First-principles data

## L10 NiFe(110) slab, 7.0 Å film
GGA-PBEsol results
net spin moment: 1.72 μ_B/atom

## N3 Ti1 Zr2(001) slab (Immm), 18.9 Å film
GGA-PBEsol results
surface energy per unit area: 2.90 J/m^2

## Ga1 In5 Se4 Te2 (Cm), sheet, 1 layer
PBE+D3(BJ) results
directionally averaged hole effective mass (harmonic mean): 0.244 m0

## Cd1 S4 Se2 Zn5 (Cm)
Stillinger-Weber (force field) results
bulk elastic modulus: 78 GPa

## ThOSe (P4/nmm), Te substituting for Se, 1 in 8
LDA results
calculated maximum gap around the Fermi energy: 0.620 eV
calculated energy separation between the highest filled and lowest empty states: 0.620 eV
experiment: undoped ThOSe (P4/nmm): band gap = 1.65 eV (single crystal, single-crystal optical absorption)

## Cd2Hg3Se2Te3 (Cm), (010) surface, 9.2 Å film
Stillinger-Weber (force field) results
surface energy per unit area: 0.53 J/m^2

## Ir3 Pt1 (Pm-3m)
PET-OMat-S (machine-learned potential) results
enthalpy of mixing ΔH_mix with respect to pure Fm-3m platinum and Fm-3m iridium: 85.16 meV per atom

## Al2 H2 O3 S1, neutral S vacancy (V_S) in a sheet, 32-atom cell
GGA-PBEsol results
remark: doubtful
E_vac − E_VBM: 4.22 eV

## anhydrite-type NaO4Cl(001) slab, 10.7 Å film
GGA-PBEsol results
E_vac − E_VBM: 7.60 eV

## 1T-tin(IV) sulfide, neutral interstitial Sn (Sn_i), 27-atom cell
r2SCAN+D3(BJ) results
largest host-atom relaxation distance: 0.440 angstrom

## hexagonal gallium(II) telluride, sheet, 1 layer
r²SCAN results
calculated smallest valence-to-conduction band gap at the same k-point: 2.371 eV
experiment: GaTe (P63/mmc): smallest direct gap = 1.45 eV (film, optical transmission)

## Al4 Ba1 Hf1 (F-43m), Zr substitutional on Hf (Zr_Hf), 1 in 4
r²SCAN results
density of states N(E) averaged over approximately E_F ± 0.4 eV: 0.566 states/eV per atom